Computed values

formula	space group	theory	mean atomic volume [Å³/atom]	expt.
epsilon-Cu3Sn	Cmcm	DFT-r2SCAN	14.0	volume = 14.29 Å³/atom (293 K, diffraction)
alpha-zinc thioaluminate	-	DFT-r2SCAN	17.9	volume = 17.88 Å³/atom (diffraction)
Cs6Ag3Ta2AsTe4S8	Fddd, orthorhombic	r2SCAN+rVV10	34.1	-
Bi6Hf9Te16	P-1	r2SCAN+rVV10	32.0	-
(NH4)8(ClO4)(IO4)7	C2, monoclinic	HSE06+D3	11.0	-
Ti2Si	Immm, orthorhombic	DFT-r2SCAN	15.3	-
Mg8V15AsO31N	P1, triclinic	r2SCAN+U	10.7	-
ordered CdTe0.5S0.5	P3m1, trigonal	r2SCAN+rVV10	29.6	-